DFT results

[GGA-PBEsol] Rh1 Sn1 in No. 198: volume = 16.9 Å³/atom; vs observed: volume 16.92 Å³/atom (diffraction)
[r²SCAN] Hg1 Lu1 Pb1 in No. 194 (remark: doubtful: the cell's symmetry or starting geometry may have kept it from a lower structure): volume = 25.4 Å³/atom